Computed values

HISS+SOC run on MgNb₂Ti (space group P4/mmm) (remark: without LO-TO splitting) finished: highest zone-center phonon = 269 cm-1
GGA-PBEsol run on BaPtZn₂Sn (space group I4mm) finished: formation energy = -0.50 eV/atom
MACE-MPA-0 (machine-learned potential) run on TaCo₃S₄ (space group P-43m) (remark: not the ground state) finished: lowest optical phonon at the zone centre (negative if imaginary) = 90.40 cm⁻¹
GGA-PBEsol run on LuMn2Sb2 (space group P-3m1) finished: magnetic moment = 0.00 μB/atom
GGA-PBEsol run on NaLi₂BiBr₆ (space group R3) finished: hole mass (harmonic mean over directions) = 1.553 m_e, shear modulus (Hill average) = 8.79 GPa, Young's modulus (Hill average) = 23.10 GPa, elastic constant C11 = 33.48 GPa, elastic constant C12 = 16.51 GPa
RPA@r2SCAN run on ZrCo₂Si₂ (space group I4/mmm) finished: formation energy = -0.70 eV/atom
MACE-MPA-0 (machine-learned potential) run on YCuGa₂Al₄ (space group P4/mmm) finished: formation energy = -0.35 eV/atom
LDA (VWN) run on FeNi2MgN (space group P4/mmm) finished: density of states within about 0.2 eV of the Fermi level = 0.982 states/eV per atom, spin polarisation near the Fermi level = -4.73 %, largest spin moment on one atom = 1.433 μB
HSE run on SbGa4As5 (space group R3m) finished: calculated band gap = 0.00 eV
HSE run on Cd₄Hg₂S₄TeSe (space group P1) finished: calculated band gap = 1.11 eV
MACE-MPA-0+D3(BJ) (machine-learned potential) run on scheelite-type YVO₄ (space group I4₁/a), -2% (100) biaxial strain finished: energy relative to the unstrained cell = 6.160 meV/atom, mean in-plane stress, positive in tension = -4.025 GPa
r2SCAN+D3(BJ) run on Sc₃PdGa₅ (space group P-62m) finished: volume = 17.0 Å³/atom
r²SCAN run on Mg₂Sn₃PbAs₄ (space group Pm) finished: density of states within about 0.4 eV of the Fermi level = 0.234 states/eV per atom, shear modulus (Hill average) = 25.34 GPa, Young's modulus (Hill average) = 63.85 GPa, highest zone-centre vibration of the computed cell = 204.3 cm⁻¹, energy of mixing from MgSn2As2 and MgPb2As2 in the R-3m structure = 4.671 meV/atom, Poisson's ratio (Hill average) = 0.260
r²SCAN run on Ti6Ga2C (space group P4/mmm), -2% uniaxial strain along [001] finished: density of states within about 0.2 eV of the Fermi level = 0.963 states/eV per atom, energy relative to the unstrained cell = 2.964 meV/atom, uniaxial stress, positive in tension = -3.100 GPa
OFR2 run on Ba₂InAsO₆ (space group Fm-3m) finished: volume = 13.1 Å³/atom
rVV10 run on HfNb₂Se₆ (space group P-31m) finished: formation energy = -0.91 eV/atom
GGA-PBEsol run on Al₂Sc₃N₅ (space group C2/m) finished: electron effective mass = 0.30 m_e
DFT-LDA run on LuNbSi (space group P4/nmm) finished: formation energy = -0.66 eV/atom
GGA-PBEsol run on TaNb3V4Al4 (space group Pmm2), +1% biaxial strain in the (001) plane finished: calculated band gap = 0.00 eV
r2SCAN+D3(BJ)-ATM run on Ba2SrO3 (space group Immm), +1.5% uniaxial strain along [010] finished: calculated band gap = 2.72 eV
GGA-PBEsol run on monoclinic HfO₂, pressure: 4 GPa finished: elastic Debye temperature = 477.0 K [lab value: HfO2 (P21/c) at ambient pressure: Debye temperature = 484 K (polycrystal, from elastic constants, from sonic-resonance elastic moduli)]
MS1 run on Sc3InS6 (space group R3) finished: calculated band gap = 1.98 eV
PBEsol+SOC run on TaIr (space group P4/mmm), +0.5% uniaxial strain along [100] finished: density of states within about 0.2 eV of the Fermi level = 0.761 states/eV per atom, mean Fermi velocity = 6.062 10⁵ m/s
r²SCAN run on Ca₂Pt₂Ga (space group C2/m) finished: density of states within about 0.4 eV of the Fermi level = 0.403 states/eV per atom
DFT-LDA run on Ni₂AgSb (space group Fm-3m), using the Ni₂CuSb cell parameters finished: magnetic moment = 0.00 μB/atom
r²SCAN run on YNbGa (space group P4/nmm) finished: resistivity at 300 K = 26.8 μΩ cm
GGA-PBEsol run on NaGaSbH (space group P3m1) finished: elastic Debye temperature = 248.1 K
GGA-PBEsol run on CdAl₄As₄S (space group R3m), +1% (10-10) biaxial strain (remark: doubtful) finished: mean electronic relative permittivity = 8.966, long-wavelength refractive index (mean over directions) = 2.994
r²SCAN run on KInC2O6 (space group R-3), -0.8% biaxial strain in the (0001) plane finished: energy relative to the unstrained cell = 0.598 meV/atom, mean in-plane stress, positive in tension = -0.918 GPa
GGA-PBEsol run on Y₄N₃ (space group Pm-3m) finished: formation energy = -1.53 eV/atom
PET-MAD-S 1.6 (machine-learned potential) run on SrCaS2 (space group R-3m), +3% biaxial strain in the (10-10) plane finished: volume = 26.4 Å³/atom
r2SCAN+rVV10 run on TaMo₂Ga (space group P4/mmm) finished: calculated band gap = 0.00 eV